First-principles data

Mn₅Co₆Ge (No. 71) by r2SCAN → heat of formation -0.17 eV atom⁻¹
delafossite copper scandium oxide (No. 166) by the RPA on formation and cohesion (on r²SCAN's orbitals) → E_coh (RPA) 5.66 eV atom⁻¹, energy of formation from the elements within the RPA -2.63 eV atom⁻¹
ilmenite-type zinc metasilicate by AFQMC on the volume (with the RPA's size correction) → B_AFQMC 198 GPa, V_0 (AFQMC) 9.00 Å^3/atom, ΔV/V (AFQMC − DFT) 0.4 % [lab value: bulk modulus = 216 GPa (powder, static compression to 12 GPa); ZnSiO3 (C2/c): volume = 11.05 Å³/atom (diffraction)]
Ti3NiO (Cmcm) by r2SCAN → ρ_calc 5.75 g/cm³, energy above the convex hull of competing phases 19 meV/atom, cohesive energy 5.67 eV atom⁻¹, Fermi-level density of states 0.72 per eV per atom
CaCu₂Se₂ (No. 164) by derived from r²SCAN and from AFQMC on cohesion (with the RPA's size correction) → volumetric cohesive energy from auxiliary-field quantum Monte Carlo 0.1937 eV/Å³
olivine-type CaYGaO₄ (No. 62) by r2SCAN → heat of formation -3.10 eV atom⁻¹
antiperovskite La₃InN by r2SCAN → magnetization M 0.00 μB/atom
Bi₂(SO₃)₂(SO₄) (No. 15) by HSE06 → magnetization M 0.00 μB/atom
Sr2CuNiN2 (Pmmm) by r2SCAN → heat of formation -0.58 eV atom⁻¹
FeCo₃ (No. 225), double counting: fixed, bands: r2scan, kelvin: 600 by r²SCAN+DMFT at 600 K with a fixed double counting → magnetic-ion character at the poorer band edge in DMFT, set to 0 if gapless or if a wide band determines the gap 0.00 %, site-averaged persistent magnetic moment μ_Fe in DMFT 2.22 Bohr magnetons
W₃P (110) surface (No. 121) by r2SCAN → surface energy σ 1.76 J m-2
HfSiO4 (I41/amd) by r²SCAN, for its lowest face → surface formation energy per unit area 1.16 J m-2, ionisation potential (IP) of the facet 7.79 eV
Sc₂Zr (No. 12) by r2SCAN → heat of formation 0.00 eV atom⁻¹
Ag₃PSe₄ (010) surface (No. 31) by r2SCAN → E_vac − E_VBM 5.28 eV
Ba₂AgO₃ (No. 71) by r2SCAN → bulk modulus B_0 86 GPa
Mg₂AsN₃ (No. 36) by r2SCAN → shear elastic modulus 77 GPa, elastic modulus 196 GPa
orthorhombic BiSbSe₃ by r²SCAN+rVV10 → magnetization M 0.00 μB/atom
Nb2TcOs (Fm-3m) by r2SCAN → heat of formation -0.34 eV atom⁻¹
Sc₃Cu₂Ga (112̄0) surface (No. 164) by r2SCAN → E_vac − E_F 3.81 eV
In₂Ti₅N₃ (No. 166) by PBEsol+DMFT at 600 K with a fixed double counting, paramagnetic → DMFT spectral gap in the paramagnetic state 0.0 eV, effective mass enhancement from dynamical mean-field theory 1.20, Sommerfeld coefficient γ per formula unit from DMFT 18.5 mJ/(mol K²), DMFT local moment μ_loc (instantaneous) 1.566 Bohr magnetons, DMFT local moment m_loc on long timescales 0.20 Bohr magnetons
PrFe4B4 (P42/n) by r2SCAN → ρ_calc 6.86 g/cm³, energy above the convex hull of competing phases 53 meV/atom, Fermi-level density of states 0.43 per eV per atom
orthorhombic CrVO4 (Cmcm) by G0W0@HSE06 → smallest same-spin direct gap from G0W0 on top of HSE06 4.44 eV, CBM spin splitting ΔE_CBM (G₀W₀/HSE06) 0.00 eV, HSE06+G0W0 band gap 4.18 eV, VBM exchange splitting ΔE_ex (G₀W₀/HSE06) 0.00 eV [lab value: band gap = 2.62 eV (orthorhombic CrVO4-type (phase III), powder, 300 K, optical absorption)]
Ca₃RuO₆ (113̄) surface (No. 14) by r2SCAN → surface energy σ 0.98 J m-2
CuGaGeS₄ (No. 82) by r²SCAN+rVV10 → volume per atom 19.8 Å^3/atom